In4Se3S3 (I41md) by r²SCAN+rVV10 -> shear modulus G 17 GPa, modulus of elasticity 46 GPa
MnW18S35 (P3m1) by r²SCAN+rVV10 -> shear modulus G 42 GPa, modulus of elasticity 102 GPa
Zn6Sc5N9 (R-3m) by r2SCAN -> mean atomic volume 11 A^3/atom
NaCaSbTe3 (Imm2) by HSE06 with spin-orbit coupling -> E_g,dir − E_g (HSE06+SOC) 0.03 eV, HSE06 band gap reduction due to spin-orbit coupling 0.08 eV
PtAs2 (Pa-3) by PBEsol -> crystallographic density D_x 10.71 g/cc, energy above the convex hull of competing phases -328 meV atom⁻¹ [measured: density = 10.6 g/cm³ (sperrylite, natural mineral)]
Mg2Zn5O7 (P21) by HSE06 -> magnetic moment 0.0 μ_B/atom
Ti3TaC3N (Pm-3m), dilute Cu solute by r2SCAN -> enthalpy of dissolution per Cu atom 2.45 eV, E_sol(Cu) at the solubility limit 2.45 eV, change in crystal volume on incorporating a single copper impurity 9.5 Å³, heat of solution at saturation minus that from the element 0.00 eV
K2Se (potassium selenide) (Pnma) by HSE06 -> mean atomic volume 35 A^3/atom [measured: K2Se (Fm-3m): volume = 37.69 Å³/atom (diffraction)]
GeTa4O12 (I-4) by r2SCAN -> formation energy from the elements -2.9 eV per atom
Re5CN2 (P-6m2) by r2SCAN -> formation energy from the elements 0.1 eV per atom
In2(TeO3)3 (P63/m) by HSE06 -> magnetic moment 0.0 μ_B/atom
InGaO3 (R-3) by r2SCAN -> magnetic moment 0.0 μ_B/atom
ZrSiSe (zirconium silicon selenide) (I4/mmm) by r²SCAN+rVV10 -> mean atomic volume 18 A^3/atom [measured: ZrSiSe (P4/nmm): volume = 18.30 Å³/atom (diffraction)]
Fe4Ge(BO3)4(SO4)2 (P-3) by r²SCAN+U+rVV10 -> bulk elastic modulus 82 GPa
Sc5GeS4 (I4/m) by r2SCAN -> specific surface energy of the easiest face in its most favourable termination 0.67 J/m^2, electron work function for the energetically most favorable surface orientation and termination 3.06 eV
SrBe2As2 (P-3m1) by r2SCAN -> formation energy from the elements -0.7 eV per atom
WBS4 (P21) by r²SCAN+rVV10 -> crystallographic density D_x 4.59 g/cc, energy above the convex hull of competing phases 15 meV atom⁻¹, cohesion energy 5.17 eV per atom
LiGeVO4 (Imma) by r²SCAN+U -> magnetic moment 0.0 μ_B/atom
MgSnN2 (Fd-3m) by r²SCAN+rVV10 -> shear modulus G 135 GPa, modulus of elasticity 325 GPa
Sn7OsSi16O48 (P2), (1 1 0) slab by r2SCAN -> γ_surf 1.1 J/m^2
MoPO4 (Cmcm) by HSE06 -> calculated E_g 3.2 eV
orthorhombic cobalt ditelluride by r2SCAN -> magnetic moment 0.3 μ_B/atom
Be5Sb2Te4 (I41/amd) by r²SCAN+rVV10 -> magnetic moment 0.0 μ_B/atom
CaCdS2 (R-3m) by r²SCAN+rVV10 -> calculated E_g 3.0 eV